First-principles data

Experimentally, MgSe (Fm-3m) has a = 5.451 Å (NaCl type) and a density of 4.21 g/cm³ (rock salt). PBE predicts that rocksalt magnesium selenide has a lattice constant a of 5.508 Å, a density of 4.104 g/cm³, a mean distance to the nearest neighbour of 2.754 Å, a shortest distance from Se to its first shell of neighbours of 2.754 Å and a longest distance from Se to its first shell of neighbours of 2.754 Å.
Measurements on unstrained PtO2 (P-3m1) find a density of 10.2 g/cm³. Measurements on unstrained PtO2 (P63mc) find a = 3.1, c = 8.32 Å (powder). PBE+D3(BJ) predicts that PtO2 (space group P63mc) (-1% uniaxial strain along [1-100]) has a lattice constant a of 3.123 Å, a lattice constant c of 8.477 Å, a density of 10.46 g/cm³, a mean distance to the nearest neighbour of 2.039 Å, a shortest distance from Pt to its first shell of neighbours of 2.039 Å and a longest distance from Pt to its first shell of neighbours of 2.045 Å.
PBEsol gives orthorhombic FePtPdNi (space group No. 47) (-1.2% biaxial strain parallel to (100)) a lattice constant a of 3.672 Å, a lattice constant b of 3.743 Å, a lattice constant c of 3.763 Å, a density of 13.36 g/cm³, a mean distance to the nearest neighbour of 2.622 Å and a shortest distance from Pd to its first shell of neighbours of 2.622 Å.
PBE+D3(BJ) predicts that trigonal TiReS$_3$Se (space group No. 156) (-3% biaxial strain parallel to (0001)) has a lattice constant a of 3.188 Å, a lattice constant c of 23.64 Å, a density of 6.531 g/cm³, a mean distance to the nearest neighbour of 2.409 Å, a shortest distance from Ti to its first shell of neighbours of 2.372 Å and a longest distance from Ti to its first shell of neighbours of 2.520 Å.